Computed values

compound, space group, case, experiment, functional, remark, result
manganese telluride (MnTe), P6_3/mmc, -, MnTe (Fm-3m): volume 26.73 Å³/atom (diffraction), LDA, -, volume per atom 21.5 A^3/atom
MgZnO2, P3m1, uniaxial [1-100] strain of -0.5%, -, RPBE, -, strain energy 0.135 meV per atom; axial stress under uniaxial loading (tensile positive) -0.603 GPa
Ga2AlSb3, I-4m2, -, -, PBE, -, volume per atom 30.0 A^3/atom
InScN2, P3m1, -, -, PBE, -, E_form -0.76 eV atom⁻¹
LiAgCl2, P4/mmm, -, -, PBEsol, -, calculated energy gap 1.94 eV
rock-salt InN, Fm-3m, "+1.6% uniaxial strain along [001], other dimensions held", unstrained InN (phase not stated): band gap 0.7 eV (typical value), rSCAN, -, calculated energy gap 0.33 eV
InSe, I4/mcm, -, "InSe (rhombohedral, R3m): smallest direct gap 1.35 eV", r2SCAN, -, calculated lowest direct band-gap energy E_dir 0.281 eV
L1₁-ordered CuPt, -, -, -, PBEsol, -, E_form -0.15 eV atom⁻¹
rutile germanium dioxide, P4_2/mnm, uniaxial [001] strain of +1%, "unstrained GeO2 (rutile, P42/mnm): highest zone-centre phonon 870 cm⁻¹ (B2g Raman)", PET-OMat-S+D3(BJ) (machine-learned potential), without LO-TO splitting, highest optical phonon frequency at Γ 797 1/cm
lead selenide (PbSe), I4/mmm, -, -, rev-vdW-DF2, -, energy relative to the rock-salt phase 1.13 meV per atom
In, R-3m, -, In (I4/mmm): volume 25.49 Å³/atom (diffraction), PET-MAD-S 1.6 (machine-learned potential), -, volume per atom 32.1 A^3/atom
SiGe2C, P-6m2, -, -, PET-OMAD-S (machine-learned potential), -, volume per atom 15.4 A^3/atom
Ga4TeSe3, P3m1, +1.5% uniaxial strain along [11-20], -, HSE06@PBE, "doubtful: the step to a band edge, which was taken from another method's bands, may not hold here", calculated lowest direct band-gap energy E_dir 0.644 eV
A15 Ta3Ge, -, -, -, LDA, -, N(E) within ~0.2 eV of E_F 1.094 states/eV per atom
CdCrSi, C2, -, -, SevenNet-l3i5 (machine-learned potential), -, lowest q = 0 optical phonon frequency ν_opt (minus sign if imaginary) 43.50 1/cm
rock-salt tin selenide, -, fixed PbSe cell, "unstrained SnSe (Pnma): transverse speed of sound 1250 m/s (ultrasonic pulse echo); unstrained SnSe (orthorhombic, Pnma): Debye temperature 210 K (80 K); unstrained SnSe (α, Pnma): longitudinal speed of sound 2717 m/s, or 2.717 km/s", LDA, -, v_L (polycrystal) 3.813 km/s; polycrystalline transverse sound velocity 2.251 km/s; elastic Debye temperature θ_D 243.9 K
Ag2GeO2, C2/c, -, -, MACE-MPA-0 (machine-learned potential), -, lowest q = 0 optical phonon frequency ν_opt (minus sign if imaginary) 28.64 1/cm
In2AlP2Bi, P3m1, -, -, PET-OMAD-S (machine-learned potential), without LO-TO splitting, highest optical phonon frequency at Γ 400 1/cm
WMo3N4, P-3m1, -, -, PBEsol, -, calculated energy gap 0.00 eV
RbCdSb, P4/nmm, "(001)-plane biaxial strain: +2.4%, cell clamped out of plane", -, rSCAN, -, half-trace of the in-plane stress tensor (compression negative) 1.193 GPa
2H-SnS2, P-3m1, "+1% biaxial strain in the (0001) plane, other dimensions held", "unstrained SnS2 (P-3m1): highest zone-centre phonon 339 cm⁻¹ (single crystal, room-temperature far-infrared reflectivity)", LDA, without LO-TO splitting, highest optical phonon frequency at Γ 330 1/cm
SnPb3Ge4, P3m1, -, -, PET-MAD-S 1.6 (machine-learned potential), -, elastic stiffness coefficient c44 17.06 GPa
LiYZn6P5, I4mm, -, -, PBE+D3(BJ), -, calculated energy gap 0.00 eV
SnPtS2Se2, P3m1, uniaxial [1-100] strain of -1.2%, -, HSE06@PBE, -, calculated energy gap 1.02 eV